DFT results

Formula & Symmetry & Case & Theory & Remark & Result & measured \\
\hline
Cs$_{2}$Ag$_{2}$ZnHgSe$_{4}$ & C222 & - & r2SCAN+D3(BJ)-ATM & doubtful & mean electronic relative permittivity 6.601; long-wavelength refractive index (mean over directions) 2.569 & - \\
SnC$_{2}$O$_{4}$ & C2/c & - & HLE17 & - & calculated smallest direct gap 3.093 eV & - \\
zinc-blende GaN & - & applied [110]–[001] shear of +4.5% & MGGAC & - & calculated band gap 2.27 eV & unstrained GaN (zincblende, F-43m): band gap = 3.28 eV \\
Cs2PbF6 & P-3m1 & at 6 GPa & PBE0 & - & calculated band gap 6.75 eV & - \\
Ba$_{2}$Rh & Fm$\bar{3}$m & - & HSE & - & volume 35.7 Å³ per atom & - \\
Ti$_{4}$AuZnC$_{2}$ & P$\bar{6}$m2 & - & r²SCAN & - & density 7.210 g/cm³; mean distance to the nearest neighbour 2.296 Å; lattice constant a 3.053 Å; lattice constant c 13.64 Å; mean distance from the Zn site to its 12 nearest neighbours 2.954 Å & - \\
Ba2AgAu & P3m1 & - & MACE-MPA-0 (machine-learned potential) & - & lowest optical phonon at the zone centre (negative if imaginary) 29.56 cm⁻¹ & - \\
Ba2ZrTiN4 & P4mm & - & GGA-PBEsol & doubtful: two programs disagree under PBEsol & mean electronic relative permittivity 9.585; long-wavelength refractive index (mean over directions) 3.096 & - \\
TiAuIn2 & P4/mmm & - & MS-PBEl & - & formation energy -0.31 eV per atom & - \\
Mg$_{3}$Hf$_{2}$TiIr$_{3}$Ga$_{3}$ & Imm2 & - & r²SCAN & without LO-TO splitting & highest zone-center phonon 360 cm⁻¹ & - \\
CuAl$_{2}$AsS$_{2}$ & I$\bar{4}$m2 & - & PET-OMAD-S (machine-learned potential) & - & lowest optical phonon at the zone centre (negative if imaginary) 74.39 cm⁻¹ & - \\
ZrIr$_{2}$Pd & P4/mmm & keeping the ZrIr$_{2}$Ni lattice & HSE & - & lowest optical phonon at the zone centre (negative if imaginary) 148.0 cm⁻¹ & - \\
Zr$_{2}$NbPd & P4/mmm & - & MACE-MPA-0 (machine-learned potential) & - & formation energy -0.36 eV per atom & - \\
Ru2NiAl3 & P-3m1 & +1.5% biaxial strain in the (0001) plane & SevenNet-0 (machine-learned potential) & - & energy relative to the unstrained cell 5.107 meV/atom; mean in-plane stress, positive in tension 4.093 GPa & - \\
ZrIr$_{2}$Ga & I4/mmm & - & GGA-PBEsol & - & volume 15.5 Å³ per atom & - \\
Rb3YCl6 & R-3 & on the lattice of Rb3YBr6 & HSE & - & lowest optical phonon at the zone centre (negative if imaginary) 36.51 cm⁻¹ & - \\
Mg$_{2}$Zn$_{2}$SSe$_{3}$ & P3m1 & - & GGA-PBEsol & - & volume 23.3 Å³ per atom & - \\
LiZn2GaSe4 & I-42m & - & SevenNet-l3i5 (machine-learned potential) & - & elastic constant C44 25.54 GPa; Poisson's ratio (Hill average) 0.318; longitudinal speed of sound in a polycrystal 3.840 km/s; transverse speed of sound in a polycrystal 1.983 km/s; elastic Debye temperature 230.1 K & - \\
NbSiAs & P4/nmm & - & r2SCAN+SOC & - & volume 16.2 Å³ per atom & volume = 16.04 Å³/atom (diffraction) \\
W$_{2}$SiGe$_{3}$ & C2 & - & WC & - & calculated band gap 0.00 eV & - \\
CaLaRu$_{2}$Sn$_{2}$ & P4mm & biaxial ε$_{∥}$ = +1.5%, (001) plane & HSE & without LO-TO splitting & highest zone-center phonon 211 cm⁻¹ & - \\
CaS$_{2}$ & C2/c & - & GGA-PBEsol & doubtful & static dielectric constant 12.4 & - \\
Zr$_{5}$RuAl$_{4}$ & P4/mmm & - & r²SCAN & - & density of states within about 0.2 eV of the Fermi level 0.679 states/eV per atom & - \\
Hf$_{3}$NbC$_{2}$N$_{2}$ & P$\bar{6}$m2 & - & PBEsol+DMFT & - & largest lasting moment of a d shell in the paramagnet 0.032 μB; largest instantaneous moment of a d shell 1.588 μB; mass enhancement of the quasiparticles 1.023 & - \\